crystal & system & theory & volume [Å³ per atom] & measured \\
\hline
hcp Zn & at 8 GPa & PBEsol & 13.2 & Zn (P63/mmc) at ambient pressure: volume 15.21 Å³/atom (diffraction) \\